Simulation summary

When Ba₃SrTi₄O₁₀ [I4/mmm, no. 139] is calculated with HISS, the volume is 14 Å³ per atom. When RbAuH₂S₂ [Pm, no. 6] is calculated with DFT-PBEsol (remark: doubtful), the hole mass (harmonic mean over directions) is 0.283 m_e. We ran rev-vdW-DF2 on WTa₃Se₈ [P6̄m2, no. 187] and found that its formation energy is -0.7 eV per atom. We ran MACE-MPA-0 (machine-learned potential) on TiNiZn₄Cd₂ [P4/mmm, no. 123] (remark: doubtful: it relaxed to a cell whose proportions differ from the given one's by over 8%) and found that its volume is 16 Å³ per atom. We ran WC on Fe₃Pt₂Pd [P4/mmm, no. 123] (spiral order, spins rotating in 120° steps) and found that its magnetic moment is 0.0 μB per atom. We ran SOGGA11 on TiNiCo₂ [P4/mmm, no. 123] and found that its orbital moment of the most magnetic element is 0.039 μB. We ran DFT-PBEsol on Ni₅MgAs [P4/mmm, no. 123] and found that its formation energy is -0.1 eV per atom. When C₁₇H₁₅AsO₄ [P1, no. 1] is calculated with r2SCAN+D3(BJ) (remark: doubtful), the electron effective mass is 3.16 electron masses. When TaW₄ZrN₆ [P6̄m2, no. 187] is calculated with WC, the density of states within about 0.4 eV of the Fermi level is 0.410 states/eV per atom. We ran SevenNet-0 (machine-learned potential) on NiGe₂ [C2/m, no. 12] and found that its formation energy is -0.2 eV per atom. When CrMn2Pt [Fm-3m] is calculated with MS-PBEl (remark: doubtful), the formation energy is -0.4 eV per atom. When HfFeRhIn [P4/nmm, no. 129] is calculated with SOGGA, the computed band gap is 0.0 eV. When Mn2B3 [P63/mmc] is calculated with TPSS (remark: doubtful: it includes the strain energy of another functional's geometry), the formation energy is -0.3 eV per atom. We ran LAK on SnSbO₄ [I4̄m2, no. 119] (remark: doubtful: it includes the strain energy of another functional's geometry) and found that its formation energy is -1.6 eV per atom. When Na6SnS4 [P63mc] is calculated with DFT-PBEsol, the formation energy is -0.9 eV per atom. When Fe7Ni [Cmmm] (+3.6% biaxial strain in the (001) plane, other dimensions held) is calculated with DFT-PBEsol, the density of states within about 0.2 eV of the Fermi level is 1.026 states/eV per atom, the spin polarisation near the Fermi level is 6.13 %, the largest spin moment on one atom is 2.527 μB and the mean in-plane stress, positive in tension is 13.76 GPa. We ran AM05 on Pd₂Sn [P6₃/mmc, no. 194] and found that its volume is 16 Å³ per atom. When SrRhAs [P2₁3, no. 198] is calculated with DFT-PBEsol, the formation energy is -0.9 eV per atom. When LiLa2AgO2Te2 [P-4m2] is calculated with MACE-MPA-0 (machine-learned potential), the bulk modulus is 58 GPa. When InGaMgO₄ [R3m, no. 160] is calculated with SevenNet-l3i5 (machine-learned potential), the shear modulus (Hill average) is 55.86 GPa, the Young's modulus (Hill average) is 148.3 GPa, the elastic constant C11 is 215.8 GPa, the elastic constant C12 is 115.0 GPa, the elastic constant C13 is 102.1 GPa and the elastic constant C33 is 218.7 GPa. When As₂SSe₂ [C2/m, no. 12] (P = 1 GPa) is calculated with MN12-SX, the reflectance at 589 nm is 45.70 %, the refractive index at 589 nm is 4.911, the extinction coefficient at 589 nm is 1.112, the refractive index at 193 nm is 1.220 and the extinction coefficient at 193 nm is 2.237. Experimentally, As2SSe2 (amorphous) at ambient pressure has a refractive index of 2.7 (at 1550 nm). We ran DFT-HSE06 on CsScS₂ [P6₃/mmc, no. 194] (P = 2 GPa) and found that its electron effective mass is 0.50 electron masses. When GaSnBi₂ [Fm3̄m, no. 225] is calculated with DFT-PBEsol, the lowest optical phonon at the zone centre (negative if imaginary) is 64.19 cm⁻¹. When AgSc2CSn [P4/mmm] is calculated with LAK, the density of states within about 0.2 eV of the Fermi level is 0.350 states/eV per atom. When Mn₃Fe₂Pt [P3m1, no. 156] is calculated with DFT-HSE06 (remark: not the ground state), the formation energy is 0.0 eV per atom. When RbZn₄As₃ [P4/mmm, no. 123] (+0.5% biaxial strain parallel to (001)) is calculated with MACE-MPA-0 (machine-learned potential), the lowest optical phonon at the zone centre (negative if imaginary) is 40.63 cm⁻¹. We ran AM05 on RuAl2 [Cmcm] and found that its computed band gap is 0.0 eV. In experiments on RuAl2 (Fddd), the band gap is 0.3 eV (polycrystal, 95% dense, Arrhenius fit of resistivity above 500 K). When Ga₄Al₃NP₆ [R3m, no. 160] is calculated with evGW0@r2SCAN, the computed smallest direct gap is 1.430 eV. When TiNbSb [P4/nmm, no. 129] is calculated with DFT-HSE06 (remark: without LO-TO splitting), the highest zone-center phonon is 285 cm⁻¹. We ran r2SCAN0 on TiSeS₄ [P2/m, no. 10] (-3.6% biaxial strain parallel to (100)) and found that its computed smallest direct gap is 1.844 eV and its median energy of the optical transitions is 4.409 eV. When CaLaInSn [Amm2] is calculated with r2SCAN+SOC, the volume is 32 Å³ per atom. We ran DFT-r2SCAN on TaNb2N3 [Immm] (at 6 GPa) and found that its lattice constant a is 3.096 Å, its lattice constant b is 4.378 Å, its lattice constant c is 9.353 Å, its density is 10.71 g/cm³, its mean distance to the nearest neighbour is 2.164 Å and its shortest distance from N to its first shell of neighbours is 2.135 Å.